compound & space group & system & measured & theory & remark & result \\
\hline
Ag$_{3}$As$_{2}$Ca$_{3}$P & P3, #143 & - & - & PBE+D3 & doubtful: it includes the strain energy of another functional's geometry & relative energy E$_{rel}$ (reference: P$\bar{6}$2m ordering) -3.951 meV per atom \\
GeSSe & - & two-dimensional crystal, on the lattice of SnSSe & - & LDA & - & valence band maximum below the vacuum level 6.40 eV \\
Ga$_{3}$PSb$_{2}$ & Imm2, #44 & -1.2% biaxial strain in the (010) plane & - & r2SCAN+rVV10 & - & strain energy E$_{s}$ 3.494 meV per atom; direction-averaged in-plane stress σ$_{ip}$ (positive for tension) -1.743 GPa \\
WTa & P21/m & - & - & BLYP & - & atomic volume 17.6 Å³/atom \\
Ba$_{2}$O$_{6}$SnTi & P4/mmm, #123 & -1.6% biaxial strain in the (100) plane & - & GGA-PBEsol & doubtful & electron band mass 0.65 mₑ \\
Ir$_{2}$Mn$_{5}$Zn & Amm2, #38 & - & - & GGA-PBE & doubtful & net spin moment 0.73 μB per atom \\
ilmenite-type MgSnO3 & R-3 & - & - & GGA-PBE & - & polycrystalline shear modulus in the Voigt-Reuss-Hill approximation 73.26 GPa; aggregate Young's modulus Y (VRH) 187.2 GPa; elastic stiffness c11 271.0 GPa; elastic stiffness c12 113.5 GPa; elastic stiffness c13 72.95 GPa \\
ordered GdGa$_{0.5}$Al$_{0.5}$O$_{3}$ & C2/m, #12 & - & - & MACE-MPA-0 (machine-learned potential) & without LO-TO splitting & highest phonon wavenumber at q = 0 (without LO–TO splitting) 673 1/cm \\
Ge$_{6}$HfTa$_{2}$ & C222, #21 & -3% biaxial strain in the (100) plane & - & SCAN & - & near-Fermi-level density of states (DOS, window half-width ≈ 0.2 eV) 0.241 states/eV per atom \\
half-Heusler FeSbTa & - & - & - & MACE-MPA-0 (machine-learned potential) & - & speed of sound (longitudinal, polycrystalline) 5.237 km s⁻¹; shear sound speed (polycrystalline) 2.426 km s⁻¹; Debye temperature from elastic constants 315.3 K \\
tetragonal Cl$_{6}$K$_{2}$Sn & P4/mnc, #128 & +3% uniaxial strain along [001], other dimensions held & - & r²SCAN & - & strain energy E$_{s}$ 1.117 meV per atom; tension-positive uniaxial stress 0.636 GPa \\
BCuS$_{2}$ & R3m, #160 & - & - & GGA-PBE & doubtful: the gap is so narrow that the bands may be inverted & electron band mass 0.30 mₑ \\
Mn & Im$\bar{3}$m, #229 & - & - & GGA-PBEsol & not the ground state & net spin moment 0.64 μB per atom \\
O$_{6}$Pb$_{2}$TaTi & P4/mmm, #123 & +1.6% uniaxial strain along [110], other dimensions held & - & SCAN & - & near-Fermi-level density of states (DOS, window half-width ≈ 0.2 eV) 0.277 states/eV per atom; spin polarisation of the electronic states near the Fermi level 54.34 % \\
O$_{3}$SiZn & R32, #155 & +2.4% uniaxial strain along [0001] & unstrained O3SiZn (C2/c): volume = 11.05 Å³/atom (diffraction) & GGA-PBE & - & atomic volume 9.3 Å³/atom \\
ordered Ge$_{2.5}$Si$_{0.5}$N$_{4}$ & Pm, #6 & -0.5% uniaxial strain along [010] & - & LDA & doubtful & reciprocal of the direction-averaged inverse hole effective mass 5.896 mₑ \\
Heusler Co$_{2}$GeZn & - & - & - & LDA & - & atomic volume 11.0 Å³/atom \\
graphite (C) & P6$_{3}$/mmc, #194 & -0.5% biaxial strain in the (0001) plane & - & rev-vdW-DF2 & - & strain energy E$_{s}$ 1.797 meV per atom; direction-averaged in-plane stress σ$_{ip}$ (positive for tension) -6.392 GPa \\
ordered Sn$_{0.25}$Ge$_{0.5}$Si$_{0.25}$O$_{2}$ & Cmmm, #65 & - & - & GGA-PBE & - & electron band mass 0.25 mₑ \\
Fe$_{2}$O$_{9}$Sb$_{2}$V$_{2}$ & P2$_{1}$/c, #14 & - & - & PBE+U & - & atomic volume 14.0 Å³/atom \\
NSTa$_{2}$ & Amm2, #38 & -1.2% uniaxial strain along [010] & - & GGA-PBEsol & - & atomic volume 13.7 Å³/atom \\
high quartz (O$_{2}$Si) & - & -1% biaxial strain in the (10-10) plane & - & r²SCAN & doubtful & reciprocal of the direction-averaged inverse hole effective mass 2.441 mₑ \\
Au$_{5}$In$_{3}$O$_{4}$ & C2/m, #12 & - & - & revTPSS & doubtful: it includes the strain energy of another functional's geometry & formation energy per atom -0.08 eV per atom \\
NbO$_{4}$V & I$\bar{4}$m2, #119 & +0.5% biaxial strain in the (001) plane & - & GGA-PBEsol & - & net spin moment 0.30 μB per atom \\